DFT results

Rb9Ni8O17 in P1 by r²SCAN+U (remark: the magnetic order is undecided) -> largest atomic magnetic moment 0.83 μB, saturation magnetisation μ_0M_s 0.12 T, energy advantage of parallel spin alignment over the best alternative arrangement 0.0 meV per magnetic atom
BaFeO$_{3}$ in R3m by DFT-r2SCAN -> largest atomic magnetic moment 3.61 μB, saturation magnetisation μ_0M_s 0.27 T, energy advantage of parallel spin alignment over the best alternative arrangement -116 meV per magnetic atom [measured: BaFeO3 (cubic perovskite, Pm-3m): saturation moment per atom 0.7 μB (powder, in a saturating field, magnetisation)]
Cs$_{2}$MnCl$_{4}$ in I4/mmm by DFT-PBE -> largest atomic magnetic moment 4.30 μB, saturation magnetisation μ_0M_s 0.00 T, energy advantage of parallel spin alignment over the best alternative arrangement -63 meV per magnetic atom [measured: ordered moment 4.9 μB (α (low-temperature, K2NiF4 type), for Mn, 4.2 K, neutron diffraction)]
Mg2MnRuGe2 in P4/nmm by DFT-r2SCAN -> largest atomic magnetic moment 3.66 μB, saturation magnetisation μ_0M_s 0.00 T, Fermi-level spin polarization magnitude 0.0 %, energy advantage of parallel spin alignment over the best alternative arrangement -180 meV per magnetic atom